Q: What does PBEsol give for NiLiCsF6 [P312, No. 149] (in the CsLiPdF6 lattice)?
A: The minimum optical phonon frequency ω_min at the Γ point (imaginary modes negative) is 44.42 cm^-1.

Task: estimate the SevenNet-l3i5 (machine-learned potential) result for tantala [Cmmm, No. 65] (biaxially strained by +0.8% in the (010) plane).
Answer: cell volume per atom 14 Å^3/atom
In the lab, unstrained Ta2O5 (Pmmm) shows a volume of 12.73 Å³/atom (diffraction).

Task: estimate the r2SCAN result for stannite SnHgCu2S4 (+1% axial strain in the [110] direction).
Answer: minimum optical phonon frequency ω_min at the Γ point (imaginary modes negative) 43.90 cm^-1

Q: What does Stillinger-Weber (force field) give for ordered CdSe0.5Te0.5 [I-42d, No. 122]?
A: The cell volume per atom is 31 Å^3/atom.

Task: estimate the PBEsol result for Zn2Be2MgS5 [R3m, No. 160] (remark: without LO-TO splitting).
Answer: highest phonon wavenumber at q = 0 (without LO–TO splitting) 610 cm^-1

Q: What does PBEsol give for BaCuAlSi2 [I-4m2] (+1.6% uniaxial strain along [001], other dimensions held)?
A: The minimum optical phonon frequency ω_min at the Γ point (imaginary modes negative) is 38.33 cm^-1.

Q: What does LDA give for AlPS2TeSe [P1, No. 1]?
A: The cell volume per atom is 24 Å^3/atom.

Task: estimate the HSEsol result for Co8Pd [I4/mmm, No. 139] (remark: doubtful: the cells may be in different spin or electronic states, so their differences needn't come from the stated change).
Answer: magnetic moment per atom 1.8 Bohr magnetons per atom

Task: estimate the PBEsol result for LuSb2O4Cl [P4/mmm].
Answer: bulk modulus B0 88 GPa

Task: estimate the PBEsol result for YNi2Si2 [I4/mmm].
Answer: density 5.996 g/cc, average nearest-neighbor distance 2.427 angstrom, cell parameter a 3.912 angstrom, c-axis lattice parameter 9.498 angstrom and ⟨dNN⟩ (Y site, 16-fold coordination) 3.047 angstrom
In experiments on YNi2Si2 (I4/mmm), a = 3.955, c = 9.568 Å (powder, X-ray diffraction).

Task: estimate the HSE06 result for FeKO3 [R3, No. 146].
Answer: calculated smallest direct gap 2.668 eV and largest on-site spin moment 2.778 μB

Q: What does PET-OMat-S (machine-learned potential) give for ordered BaGa0.5Al0.5 [R3m, No. 160] (biaxially strained by +4.5% in the (0001) plane, cell otherwise fixed)?
A: The strain-induced change in total energy is 24.96 meV/atom and the half-trace of the in-plane stress tensor (compression negative) is 1.941 GPa.

Task: estimate the r2SCAN result for Lu4Se3O4 [Amm2, No. 38].
Answer: cell volume per atom 17 Å^3/atom

Task: estimate the r2SCAN result for Fe3N2 [I4/mmm, No. 139] (uniaxial strain ∥ [100]: +1.5%, transverse dimensions constant) (remark: not the ground state; doubtful: the cells may be in different spin or electronic states, so their differences needn't come from the stated change).
Answer: DOS near EF (about ±0.4 eV) 0.721 states/eV per atom, highest Γ-point phonon frequency of the simulation cell 642.7 cm^-1, largest on-site spin moment 3.073 μB, strain-induced change in total energy -5.469 meV/atom and longitudinal stress in uniaxial tension (+) or compression (−) 4.501 GPa

Task: estimate the rev-vdW-DF2 result for L12 YAl3 [Pm-3m, No. 221] (remark: without LO-TO splitting).
Answer: highest phonon wavenumber at q = 0 (without LO–TO splitting) 292 cm^-1

Task: estimate the HSE06 result for CaIr2SiP [I4mm].
Answer: formation energy from the elements -1.0 eV per atom

Q: What does PBEsol give for Mo3Ti3Ge2Si [P-62m, No. 189]?
A: The bulk modulus B0 is 188 GPa.

Q: What does MACE-MPA-0 (machine-learned potential) give for SnZnCa2N [P4/mmm, No. 123]?
A: The cell volume per atom is 21 Å^3/atom.

Task: estimate the r2SCAN result for GaNi2Sc2 [Immm, No. 71].
Answer: cell volume per atom 16 Å^3/atom

Q: What does r2SCAN-L give for K2NaBi [P63/mmc] (-1% biaxial strain in the (0001) plane)?
A: The strain-induced change in total energy is 2.000 meV/atom and the half-trace of the in-plane stress tensor (compression negative) is -0.352 GPa.

Task: estimate the r2SCAN result for BaNiO3 [P63mc] (remark: doubtful).
Answer: average ε∞ 5.557 and static refractive index n(0) averaged over directions 2.357

Q: What does MVS give for FeCaSrBaO5 [Imm2, No. 44] (at a pressure of 8 GPa) (remark: doubtful)?
A: The largest on-site spin moment is 3.408 μB.

Task: estimate the PBEsol result for Ba2HgO3 [R-3m].
Answer: stiffness matrix element C13 50.25 GPa, stiffness matrix element C33 135.1 GPa, stiffness matrix element C44 4.91 GPa, Poisson's ratio from the Hill-averaged bulk and shear moduli 0.409, polycrystalline P-wave velocity 3.465 km s⁻¹ and isotropic aggregate VS 1.358 km s⁻¹

Task: estimate the rMS-RPBEl result for AgScOSe [P4/nmm, No. 129] (remark: doubtful).
Answer: directionally averaged hole effective mass (harmonic mean) 0.583 m0